Q: What does LDA give for NbTa₂Si₆ (niobium tantalum silicide) (space group C2/m)?
A: The N(E) within ~0.2 eV of EF is 0.295 states/eV per atom.

When FePt (P4/mmm) is measured, the ordered moment is 2.8 μB (for Fe, by neutron diffraction, on a bulk sample).
Task: estimate the r2SCAN result for fct iron platinum (under 5 GPa pressure).
Answer: N(E) within ~0.2 eV of EF 0.583 states/eV per atom, average vF 5.720 10⁵ m/s, spin polarisation near the Fermi level -51.59 % and largest atomic spin magnetic moment 3.189 μ_B

Q: What does PBEsol give for intermetallic Mn₃Co₃Pt₂ (space group P4mm) ((001) plane strained biaxially by +2%, remaining dimensions unchanged) (remark: not the ground state)?
A: The N(E) within ~0.2 eV of EF is 0.900 states/eV per atom, the spin polarisation near the Fermi level is -39.69 % and the largest atomic spin magnetic moment is 3.575 μ_B.

Q: What does PBE give for intermetallic Au₂Ag (space group P6₃/mmc) (in the Au₂In lattice)?
A: The N(E) within ~0.2 eV of EF is 0.273 states/eV per atom.